| formula | symmetry | case | measured | method | result |
|---|---|---|---|---|---|
| magnesium germanium nitride | R-3m, No. 166 | - | - | DFT (PBE) | C13 50.68 GPa; C33 414.5 GPa; C44 122.6 GPa; isotropic Poisson ratio (VRH) 0.194; aggregate compressional wave velocity V_P 8.470 km/s; shear sound speed (polycrystalline) 5.217 km/s |
| ZrVC2 | P4/mmm | - | - | DFT (PBEsol) | C13 108.4 GPa; C33 578.5 GPa; C44 162.7 GPa; ħω_p (directional average) 4.594 eV; Drude ħω_p (ab-plane component) 4.137 eV; c-axis Drude plasma frequency 5.392 eV |
| ordered NbAs0.5P0.5 | P-6m2, No. 187 | - | - | DFT (PBEsol) | C13 149.9 GPa; C33 384.8 GPa; C44 190.3 GPa; ħω_p (directional average) 2.058 eV; Drude ħω_p (ab-plane component) 1.687 eV; c-axis Drude plasma frequency 2.648 eV |
| Zr2N2S | P-3m1 | +2% biaxial strain in the (0001) plane | - | DFT (PBEsol) | C13 93.86 GPa; C33 241.7 GPa; C44 99.31 GPa; ΔE vs. the undeformed cell 11.79 meV atom⁻¹; mean in-plane stress σ_∥ (positive = tensile) 6.442 GPa; isotropic Poisson ratio (VRH) 0.273 |
| YScN2 | P-4m2, No. 115 | - | - | DFT (PBEsol) | C13 122.1 GPa; C33 143.5 GPa; C44 56.54 GPa; isotropic Poisson ratio (VRH) 0.377; aggregate compressional wave velocity V_P 6.518 km/s; shear sound speed (polycrystalline) 2.894 km/s |
| TiHfCN | P3m1, No. 156 | - | - | r2SCAN meta-GGA | C13 94.88 GPa; C33 588.1 GPa; C44 103.3 GPa; ħω_p (directional average) 4.319 eV; Drude ħω_p (ab-plane component) 3.625 eV; c-axis Drude plasma frequency 5.448 eV |
| ordered TiPtGe0.5Si0.5 | P-4m2, No. 115 | - | - | DFT (PBEsol) | C13 143.6 GPa; C33 235.0 GPa; C44 90.97 GPa; isotropic Poisson ratio (VRH) 0.325; aggregate compressional wave velocity V_P 5.272 km/s; shear sound speed (polycrystalline) 2.686 km/s |
| MoRuCo2 | P4/mmm, No. 123 | - | - | DFT (PBEsol) | C13 206.9 GPa; C33 469.6 GPa; C44 218.6 GPa; ħω_p (directional average) 5.104 eV; Drude ħω_p (ab-plane component) 4.697 eV; c-axis Drude plasma frequency 5.833 eV |
| TiNbAl2 | I-4m2 | - | - | DFT (PBEsol) | C13 71.08 GPa; C33 252.3 GPa; C44 68.08 GPa; ħω_p (directional average) 3.816 eV; Drude ħω_p (ab-plane component) 3.442 eV; c-axis Drude plasma frequency 4.473 eV |
| Ti2MoRu | P4/mmm, No. 123 | - | - | DFT (PBEsol) | C13 134.3 GPa; C33 343.1 GPa; C44 75.22 GPa; ħω_p (directional average) 6.746 eV; Drude ħω_p (ab-plane component) 6.927 eV; c-axis Drude plasma frequency 6.368 eV |
| chalcopyrite CuGaTe2 | I-42d | - | longitudinal speed of sound = 3.98 km/s (roughly, by ultrasonic pulses), transverse speed of sound = 2.072 km/s | DFT (PBEsol) | C13 44.55 GPa; C33 78.39 GPa; C44 35.50 GPa; isotropic Poisson ratio (VRH) 0.295; aggregate compressional wave velocity V_P 3.902 km/s; shear sound speed (polycrystalline) 2.102 km/s |
| AlIn2P2As | I-4m2, No. 119 | - | - | DFT (PBEsol) | C13 54.04 GPa; C33 95.28 GPa; C44 43.43 GPa; isotropic Poisson ratio (VRH) 0.291; empirically estimated Vickers hardness 5.053 GPa; aggregate compressional wave velocity V_P 5.049 km/s |